Calculated properties

r2SCAN+rVV10 run on Mn2Nb2O7 (space group C2/m, No. 12) (remark: not the ground state; doubtful: it includes the strain energy of another functional's geometry) finished: formation energy = -2.58 eV atom⁻¹
HSE06@PBE run on Hf2S3Se3Zr (space group Cm, No. 8), 2D sheet, 1L finished: EA = 4.72 eV
r2SCAN meta-GGA run on TeMoO6 (space group P4cc) (remark: doubtful) finished: directional harmonic mean hole mass ⟨1/mh*⟩⁻¹ = 1.787 m0
revTPSS run on aluminum monophosphide (AlP) (space group R-3m, No. 166), (0001)-oriented surface, d_slab = 6.6 Å finished: EA = 3.20 eV
PET-OMAD-S (machine-learned potential) run on CGeSi10Sn4 (space group Pm, No. 6) finished: cell volume per atom = 21.9 A^3/atom
r2SCAN meta-GGA run on silicon(IV) oxide (SiO2) (space group C2221, No. 20), (110)-oriented surface, d_slab = 4.3 Å finished: computed Eg^dir = 6.441 eV [lab value: bulk SiO2 (P42/mnm): optical gap = 8.75 eV (single crystal, 290 K, optical absorption threshold)]
DFT-LDA run on AlAs3In2 (100) (space group Imm2, No. 44), d_slab = 6.3 Å finished: EA = 4.79 eV
DFT (PBEsol) run on Hg2Na (10-11) (space group P6/mmm, No. 191), d_slab = 10.7 Å (remark: doubtful: it includes the strain energy of another functional's geometry) finished: γ_surf = 0.36 J/m²
DFT (PBEsol) run on N2VW (100) (space group Imm2, No. 44), d_slab = 4.2 Å finished: electron work function = 4.17 eV
DFT-LDA run on In2N5Sc3 (space group C2/m, No. 12) (remark: doubtful) finished: directional harmonic mean hole mass ⟨1/mh*⟩⁻¹ = 0.764 m0
PBE+D3(BJ) run on monoclinic InSe (space group C2/m), sheet, 2 layers finished: ionization potential (IP) = 5.45 eV
DFT-LDA run on Fe3CoPdNi (space group Amm2), Pt substituting for Pd, 25% Pt finished: DOS near EF (about ±0.4 eV) = 1.003 states/eV per atom, DOS spin polarization near EF = -46.63 %, net magnetic moment of the simulation cell (spin only) = 42.03 μ_B, largest atomic spin magnetic moment = 2.752 μ_B